HSE06 hybrid DFT run on ordered Cd₀.₈Zn₀.₂Te (space group R3m) finished: calculated least direct gap = 1.53 eV; vs measured: Cd0.8Zn0.2Te (alloy, F-43m): optical gap 1.57 eV (300 K, transmission cut-on energy, optical transmission)
HSE06 hybrid DFT run on Na₂Se₂Zn (space group Ibam) finished: calculated least direct gap = 2.94 eV; vs measured: band gap 2.9 eV (powder, diffuse reflectance)
r2SCANh run on AlNOZn (space group Pmc2₁) finished: calculated least direct gap = 3.73 eV, density = 4.64 g/cm³, energy above competing phases = -10 meV/atom
r2SCAN meta-GGA run on AlNiO₃ (space group P1̄) finished: calculated least direct gap = 0.79 eV